Simulation summary

## GaNiV (P-6m2)
DFT-PBEsol results
Debye temperature derived from elastic moduli: 442.9 K

## powellite (calcium molybdate), aluminum atom occupying a molybdenum lattice site, x_Al = 25%
DFT-HSE06 results
calculated largest energy gap near the Fermi level: 2.288 eV
calculated energy gap between occupied and unoccupied states: 0.916 eV
M_tot per cell: 3 Bohr magnetons
largest local spin magnetic moment μ_spin: 0.633 Bohr magnetons
lab value: undoped CaMoO4 (tetragonal scheelite, I41/a): band gap 4.5 eV (single crystal, optical absorption)

## Mg8N4HF3 (R-3m)
DFT-r2SCAN results
absorption edge at α = 10 μm⁻¹: 4.090 eV
reflectance R at λ = 589 nm: 11.48 %
real part of the complex refractive index at 589 nm: 2.025
extinction coefficient κ (λ = 589 nm): 0.000
real part of the complex refractive index at 193 nm: 2.040
extinction coefficient κ (λ = 193 nm): 0.680

## Pt2Sc3, (10-10)-oriented slab, thickness ~12 Å, Ni replacing the outermost Pt atoms
vdW-DF3-opt2 results
electron work function: 3.78 eV

## AlBa2GaMg2 (Imma)
DFT-r2SCAN results
calculated E_gap: 0.00 eV

## SrPt4Ga2Al (R-3m), Ca substituting for Sr, 1 in 4
DFT-r2SCAN results
substitution energy: 0.03 eV

## MoTa7 (R-3m), (11-20) face, 11.5 Å thick
DFT-r2SCAN results
surface energy per unit area: 2.62 J/m2

## cadmium polonide (CdPo) (F-43m), silver atom occupying a cadmium lattice site, site fraction 1/16
DFT-r2SCAN results
a-axis lattice constant: 6.733 Å
⟨dNN⟩ (dopant site, 4-fold coordination): 2.851 Å
relative change in mean atomic volume: -0.849 %

## CFeY (P42/mmc), neutral yttrium vacancy, 24-atom simulation cell
DFT-HSE06 results
electronic DOS in a window of about ±0.4 eV centered on the Fermi energy: 0.332 states/eV per atom
DOS spin polarization near EF: -10.44 %
M_tot per cell: 20.57 Bohr magnetons
largest local spin magnetic moment μ_spin: 2.907 Bohr magnetons

## P2Ru3Ti (Pmc21), neutral ruthenium antisite on the phosphorus site (next to 8 Ru and 1 Ti), 24-atom host supercell, chemical potentials taken from the elemental phases
DFT (LDA) results
remark: doubtful: it includes the strain energy of another functional's geometry
E_f: 3.35 eV

## Ag2In2STe3 (C2)
DFT-r2SCAN results
heat of formation: -0.41 eV per atom

## Si5Sn (P3m1), neutral hydrogen interstitial, 36-atom cell, Sn-rich growth conditions
DFT-PBEsol results
E_f: 1.34 eV